According to DFT-PBEsol, antifluorite K2Se has an average electron effective mass of 0.31 m₀. According to DFT-PBEsol, BiSb (space group P2/c, #13) (+1% (001) biaxial strain) has an elastic strain energy of 2.254 meV per atom and a mean in-plane stress σ∥ (positive = tensile) of 1.085 GPa. According to WC, cubic CsPbCl3 ((001) biaxial strain, ε∥ = +1.6%, ε⊥ = 0) has a calculated smallest valence-to-conduction band gap at the same k-point of 2.045 eV. At the DFT-PBEsol level, Ta2Cr2CN3 (space group C2/m) shows a calculated Eg of 0.00 eV. According to DFT-r2SCAN, Pt4Pd3NiSi8 (space group Pm, #6) (+2% (001) biaxial strain) has an atomic volume of 14.9 A^3/atom. According to DFT-PBEsol, SrTaP2Cl (space group Ima2, #46) has an average DOS within approximately ±0.2 eV of the Fermi level of 0.185 states/eV per atom. At the PBE+D3(BJ) level, Bi3SbSeTe5 (space group Cm, #8) ((100) biaxial strain, ε∥ = +2%, ε⊥ = 0) shows a calculated smallest valence-to-conduction band gap at the same k-point of 0.159 eV. According to DFT-r2SCAN, Ba2SbTaO6 (space group P4/mmm) (at 8 GPa) has a calculated Eg of 0.00 eV. According to DFT-r2SCAN, ZrTaSiN (space group R3m, #160) has an average DOS within approximately ±0.2 eV of the Fermi level of 0.231 states/eV per atom and a mean Fermi velocity ⟨vF⟩ of 3.708 10⁵ m/s. At the DFT-PBE level, Al2Sn (space group I4/mmm, #139) shows an enthalpy of formation of 0.16 eV atom⁻¹. According to DFT-PBE, Na5AgF6 (space group P2/m, #10) (ε = +2.4% along [100], all other strain components zero) has an elastic strain energy of 1.443 meV per atom and a uniaxial stress (+ tensile, − compressive) of 1.772 GPa. According to DFT-PBEsol, spinel CoCr2O4 (-0.8% (001) biaxial strain) has a total magnetic moment per atom of 1.28 μB per atom. As measured, unstrained CoCr2O4 (spinel, Fd-3m) has a saturation moment per atom of 0.0257 μB (0 K). At the mBJ level, AgCd2GaO4 (space group P2/m, #10) shows a calculated smallest valence-to-conduction band gap at the same k-point of 0.633 eV. At the rev-vdW-DF2 level, FeNiCl4 (space group C2/m, #12) (uniaxial strain ε = +1.6% along [010]) shows an atomic volume of 20.2 A^3/atom. According to DFT-r2SCAN, wurtzite AlN has a Debye temperature from elastic constants of 963.5 K. In the lab, it shows a Debye temperature of 950 K (hexagonal, from elastic constants, from polycrystalline elastic constants). At the PBE+D3 level, alpha-NaFeO2-type NaInO2 (space group R-3m, #166) (remark: doubtful: it includes the strain energy of another functional's geometry) shows an enthalpy of formation of -1.71 eV atom⁻¹. According to HSE06@PBE, Ga2AlP3 (space group Cc, #9) has a calculated smallest valence-to-conduction band gap at the same k-point of 2.714 eV. According to DFT-PBEsol, Ba2RuNbO6 (space group P4/mmm, #123) ((110) biaxial strain, ε∥ = +3%, ε⊥ = 0) has an average distance from each atom to its closest neighbor of 2.188 Å, a min. O–1NN distance of 1.997 Å and a d_max from O to its first coordination shell of 2.129 Å. According to DFT (LDA), ZnSiO3 (space group Cm, #8) (remark: doubtful: it includes the strain energy of another functional's geometry) has an enthalpy of formation of -2.34 eV atom⁻¹. In experiments on ZnSiO3 (phase not stated), the formation enthalpy is -1260 kJ/mol (298 K). According to DFT-PBEsol, Sc2YAlN4 (space group P4/mmm) (remark: without LO-TO splitting) has a highest optical phonon frequency at Γ of 775 cm^-1. At the GLLB-SC level, Hf2ZrTiO8 (space group I-42m) (+0.8% uniaxial strain along [100]) shows an average electron effective mass of 3.42 m₀. According to PET-OMat-S (machine-learned potential), Na2TaNbN4 (space group C2/m, #12) has a B0 of 129 GPa. At the DFT-PBEsol level, K2PbO3 (space group Cmcm, #63) shows an atomic volume of 18.6 A^3/atom. In experiments on K2PbO3 (P63/mcm), the volume is 15.87 Å³/atom (diffraction). According to PET-OMAD-S (machine-learned potential), SnSi5C6 (space group Cm) (-1.2% biaxial strain in the (001) plane) has an elastic strain energy of 3.881 meV per atom and a mean in-plane stress σ∥ (positive = tensile) of -4.723 GPa. At the DFT-HSE06 level, PbSnSSe (space group R3m, #160) (+6.75% shear deformation between [1-100] and [0001]) shows a calculated smallest valence-to-conduction band gap at the same k-point of 0.416 eV. According to RPBE, Sr2HfRuO6 (space group I4/m, #87) (+2% (100) biaxial strain) has a total magnetic moment per atom of 0.20 μB per atom. According to HSE06@PBE, K4PbCS (space group R3m, #160) has a calculated Eg of 1.76 eV. At the DFT-PBE level, Na2CrFeF6 (space group C2/m, #12) ((001) biaxial strain, ε∥ = -3%, ε⊥ = 0) shows a spin polarization near the Fermi level of -10.05 %, a largest atomic spin magnetic moment of 3.266 μB, an elastic strain energy of 9.473 meV per atom and a mean in-plane stress σ∥ (positive = tensile) of -4.271 GPa. According to DFT-PBEsol, KLaCd2O4 (space group P4/mmm, #123) (ε = +1% along [100], all other strain components zero) has an average distance from each atom to its closest neighbor of 2.325 Å, a min. Cd–1NN distance of 2.169 Å and a d_max from Cd to its first coordination shell of 2.191 Å. At the DFT-PBE level, CsRbMnCl4 (space group I4mm, #107) (magnetic ordering: ferromagnetic) shows an atomic volume of 31.8 A^3/atom. At the MACE-MPA-0 (machine-learned potential) level, BaHfNi4Al6 (space group P6/mmm) (-3% uniaxial strain along [1-100]) shows an elastic strain energy of 5.522 meV per atom and a uniaxial stress (+ tensile, − compressive) of -3.752 GPa. According to DFT-PBEsol, SrTl (space group Pm-3m, #221) has an average DOS within approximately ±0.2 eV of the Fermi level of 0.580 states/eV per atom, a mean Fermi velocity ⟨vF⟩ of 7.633 10⁵ m/s, a ħω_p (directional average) of 5.504 eV and a ρ × λ (directional average) of 13.69 10⁻¹⁶ Ω m².